First-principles data

[r2SCAN+rVV10] Zr4O (space group Pm-3m): N(E) within ~0.2 eV of E_F = 0.665 states/eV per atom
[r²SCAN] Ti4GaGe (space group P4/mmm): N(E) within ~0.2 eV of E_F = 0.447 states/eV per atom, free-carrier plasma energy averaged over all directions = 2.720 eV, free-carrier plasma energy in the ab plane = 3.048 eV, unscreened plasma frequency along c = 1.903 eV, direction-averaged ρλ = 24.98 10⁻¹⁶ Ω m², basal-plane ρλ = 20.05 10⁻¹⁶ Ω m²
[r²SCAN] Y2ScAg3 (space group P4/mmm), lattice parameters set to Y2ScCu3 values: N(E) within ~0.2 eV of E_F = 0.572 states/eV per atom, free-carrier plasma energy averaged over all directions = 5.246 eV, free-carrier plasma energy in the ab plane = 5.458 eV, unscreened plasma frequency along c = 4.793 eV, direction-averaged ρλ = 11.06 10⁻¹⁶ Ω m², basal-plane ρλ = 10.33 10⁻¹⁶ Ω m²
[GGA-PBEsol] ZrAuAl (space group P63/mmc), -1.5% uniaxial strain along [11-20]: N(E) within ~0.2 eV of E_F = 0.876 states/eV per atom, strain energy per atom = 1.481 meV per atom, σ (uniaxial, tension positive) = -0.981 GPa
[rVV10] La4Pd2Zn2BC (space group I4/mmm), under uniaxial strain of -2.4% in the [100] direction: N(E) within ~0.2 eV of E_F = 0.669 states/eV per atom
[rVV10] VSe2 (space group P63mc): N(E) within ~0.2 eV of E_F = 0.514 states/eV per atom, spin polarization near the Fermi level = -0.47 %, largest local spin magnetic moment μ_spin = 0.799 μB
[r²SCAN] D03 triiron aluminide: N(E) within ~0.2 eV of E_F = 0.945 states/eV per atom, average Fermi velocity = 3.033 10⁵ m/s, spin polarization near the Fermi level = -64.87 %, largest local spin magnetic moment μ_spin = 2.654 μB; vs measured: ordered moment = 2.14 μB (ordered bcc, for Fe, Fe site with eight Fe neighbours)
[rVV10] Mo2ReSSe5 (space group Cm), (001) in-plane biaxial strain of -1.6%: N(E) within ~0.2 eV of E_F = 0.468 states/eV per atom, strain energy per atom = 4.547 meV per atom, avg. in-plane stress (+ = tension) = -2.358 GPa
[HSE03] RuCoNiAl3 (space group P4mm): N(E) within ~0.2 eV of E_F = 0.221 states/eV per atom, isotropic shear modulus μ (Hill approximation) = 123.5 GPa, modulus of elasticity (Hill average) = 305.2 GPa, C11 = 339.5 GPa, C12 = 121.2 GPa, C13 = 110.5 GPa
[GGA-PBEsol] rock-salt zirconium(III) nitride, (111) in-plane biaxial strain of -1.5%: N(E) within ~0.2 eV of E_F = 0.317 states/eV per atom, average Fermi velocity = 10.28 10⁵ m/s, free-carrier plasma energy averaged over all directions = 8.837 eV, free-carrier plasma energy in the ab plane = 8.859 eV, unscreened plasma frequency along c = 8.791 eV, direction-averaged ρλ = 6.759 10⁻¹⁶ Ω m²; vs measured: ZrN (Fm-3m): plasma energy = 7.35 eV (film, 295 K, Drude-Lorentz fit to published optical spectra), plasma energy = 8.07 eV (film, 295 K, Drude-Lorentz fit to published optical spectra), plasma energy = 7.66 eV (film, 295 K, Drude-Lorentz fit to published optical spectra)
[rVV10] Sn6TeSe3 (space group Amm2): N(E) within ~0.2 eV of E_F = 0.367 states/eV per atom
[r²SCAN] Pt2PdAl (space group Fmmm): N(E) within ~0.2 eV of E_F = 0.507 states/eV per atom